Simulation summary

formula & space group & system & experiment & method & result \\
\hline
mercury zinc telluride (HgZn3Te4) & Pmn21 & - & - & DFT-HSE06 & calculated E_g^dir 1.58 eV; calculated band gap with SOC 1.28 eV \\
Br2C12F8N2 & P21/c & (20-1) surface plane & - & r2SCAN+D4 & E_surf 0.10 J/m² \\
CsCl-type CaHg & Pm-3m & - & formation enthalpy = -114 kJ/mol (298 K, Knudsen effusion mass spectrometry) & DFT-r2SCAN & formation energy -0.61 eV atom⁻¹ \\
zinc indium tin phosphide (ZnIn2SnP4) & I-42m & - & - & r2SCAN+rVV10 & B_0 73 GPa \\
protactinium germanide (Pa3Ge) & Pm-3m & (100) surface plane & - & DFT-r2SCAN & E_surf 1.60 J/m² \\
strontium telluride (Sr2Te3) & P-1 & - & - & DFT-HSE06 & calculated E_g^dir 1.34 eV \\
InNi2O6Sb & R3 & - & - & DFT-r2SCAN & shear modulus 82 GPa; modulus of elasticity in tension 214 GPa \\
barium cobalt arsenide (BaCo5As3) & Cmcm & (010) surface plane & - & DFT-r2SCAN & E_surf 1.01 J/m² \\
Cd5SSe4 & P3m1 & (10-10) surface plane & - & r2SCAN+rVV10 & E_surf 0.45 J/m² \\
potassium copper telluride (KCuTe) & P63/mmc & - & volume = 28.57 Å³/atom (diffraction) & DFT-r2SCAN & average volume per atom 28.6 Å^3/atom \\
strontium iridium oxide (Sr2Ir3O8) & R-3m & - & - & DFT-r2SCAN & B_0 129 GPa \\
orthorhombic CKNS & - & - & density = 1.886 g/cm³ (orthorhombic) & DFT-r2SCAN & crystallographic density D_x 1.92 g/cm^3; energy relative to competing phases 34 meV/atom; cohesive energy of the solid 4.58 eV atom⁻¹ \\
technetium phosphide (Tc3P) & I-42m & - & - & r2SCAN+DMFT at 600 K with a fixed double counting, paramagnetic & band gap of the paramagnetic state from DMFT 0.0 eV; DFT+DMFT mass enhancement factor 1.15; DMFT Sommerfeld coefficient C_el/T per formula unit 6.6 mJ/(mol K²); largest DMFT instantaneous on-site magnetic moment (z component) 1.73 μ_B; largest long-time local moment (z component, paramagnetic DMFT) 0.11 μ_B \\
spinel Fe2MnO4 & - & - & - & spin-polarised G₀W₀@HSE06 (with r2SCAN+U's spin-orbit coupling added) & energy separation between spin-up and spin-down conduction band minima from one-shot GW on HSE06 with spin-orbit interaction 2.06 eV; HSE06+G0W0 band gap with spin-orbit coupling 2.37 eV; HSE06+G0W0+SOC energy of the lowest empty d level relative to the conduction band minimum 0.00 eV \\
Mn3FeSi4 & R3 & - & - & DFT-r2SCAN & maximum local magnetic moment 2.11 μ_B; saturation magnetisation μ_0M_s 0.91 T; unsigned degree of spin polarisation at E_F 53 %; magnetic energy difference ΔE = E_other − E_FM (lowest-energy other order) 55 meV per magnetic atom \\
intermetallic YCuPb & P63mc & (0001) surface plane & - & DFT-r2SCAN & E_surf 1.36 J/m² \\
samarium protactinium oxide (SmPaO4) & I41/amd & no spin & - & DFT-r2SCAN & B_0 208 GPa \\
rhombohedral BaTiO3 & R3m & - & volume = 12.83 Å³/atom (diffraction) & DFT-r2SCAN & average volume per atom 13.0 Å^3/atom \\
magnesium iron titanium oxide (MgFeTi4O10) & Amm2 & - & Mg0.5Fe0.5Ti2O5 (alloy, pseudobrookite, Cmcm): density = 3.904 g/cm³ (X-ray) & DFT-HSE06 & calculated E_g^dir 2.05 eV; crystallographic density D_x 3.94 g/cm^3; energy relative to competing phases 0 meV/atom \\
lead zirconium oxide (PbZrO4) & P2/c & - & - & r2SCANh & calculated E_g 3.23 eV \\
Pd2Se3 & R-3m & (0001) surface & - & r2SCAN+rVV10 & work function Φ 5.46 eV \\
SrFe2Si2 & I4/mmm & - & - & DFT-r2SCAN & net magnetization 0.00 μB per atom \\
VTc2Ge & Fm-3m & - & - & DFT-r2SCAN & net magnetization 0.00 μB per atom \\
sodium cerium oxide (Na2CeO3) & C2/c & - & - & DFT-r2SCAN & crystallographic density D_x 4.55 g/cm^3; energy relative to competing phases -75 meV/atom; cohesive energy of the solid 5.11 eV atom⁻¹ \\
Cu2Se3Si & Cc & - & - & r2SCAN+rVV10 & average volume per atom 20.4 Å^3/atom \\
irarsite (AsIrS) & P213 & light: lamp, lifetime: 1, gap: G0W0, bands: semilocal & - & AMSET (on r2SCAN's bands) & electron mobility in the cell 190.2 cm² V⁻¹ s⁻¹; hole mobility μ_p in the solar cell 173.4 cm² V⁻¹ s⁻¹ \\
MnCo3Ga4 & P4/mmm & - & - & DFT-r2SCAN & formation energy -0.18 eV atom⁻¹ \\
OsGa2 & Fddd & - & - & DFT-r2SCAN & crystallographic density D_x 12.90 g/cm^3; energy relative to competing phases 64 meV/atom; cohesive energy of the solid 4.77 eV atom⁻¹ \\
lanthanum palladium oxide (La2Pd2O5) & P42/m & (201) surface plane & - & r2SCAN+rVV10 & E_surf 1.43 J/m² \\
Y2BeO4 & Pnma & - & - & DFT-HSE06 & HSE06 Young's modulus 169 GPa; shear modulus 66.5 GPa; K 124 GPa \\
AlAsSe3 & Cmc21 & - & - & rev-vdW-DF2 & formation energy -0.48 eV atom⁻¹ \\
CuLaOS & P4/nmm & - & volume = 17.00 Å³/atom (diffraction) & DFT-r2SCAN & average volume per atom 16.9 Å^3/atom \\